compound; space group; expt.; theory; result
hcp Li; P63/mmc; "Li (bcc, Im-3m): Young's modulus 11.7 GPa, Poisson's ratio 0.36 (polycrystal, derived from measured elastic moduli); Li (phase not stated): shear modulus 4.24 GPa (83 K)"; DFT (LDA); "DOS within ~0.2 eV of EF 0.486 states/eV per atom; Fermi-surface average of vF 7.763 10⁵ m/s; isotropic shear modulus μ (Hill approximation) 7.70 GPa; VRH Young's modulus 19.88 GPa; E − E_bcc -3.26 meV per atom; νH 0.291"
CoFe; P-3m1; CoFe (Pm-3m): bulk modulus 188 GPa (300 K); PET-OMat-S (machine-learned potential); incompressibility 177 GPa